W-Pt compound W$_3$Pt [Pm$\bar{3}$m] by MACE-MPA-0 (machine-learned potential) => heat of formation -0.01 eV/atom
SC16 gallium(III) arsenide, pressure: 4 GPa by GFN1-xTB (tight binding) => mean atomic volume 20.7 A^3/atom; vs expt.: GaAs (F-43m) at ambient pressure: volume 22.59 Å³/atom (diffraction)